## rock-salt ClLi (space group Fm$\bar{3}$m), +3% biaxial strain parallel to (110)
DFT-PBE results
calculated bandgap: 6.06 eV
experimental value: unstrained ClLi (Fm-3m): band gap 9.5 eV (approximate, exciton absorption not clearly separated, optical absorption)

## B20 PtAl (space group P213), at 3 GPa
DFT (r2SCAN) results
calculated bandgap: 0.00 eV
experimental value: PtAl (P213) at ambient pressure: band gap 0 eV (a metal, no gap)

## K2PdBr4 (space group P4/mmm)
PBEsol0 results
calculated bandgap: 3.15 eV
experimental value: optical gap 1.82 eV (single crystal, 8 K, optical absorption)

## NaBiS2 (space group R-3m)
DFT-PBE results
calculated bandgap: 1.45 eV
experimental value: NaBiS2 (alloy, Fm-3m): band gap 1.4 eV (nanostructure, optical absorption)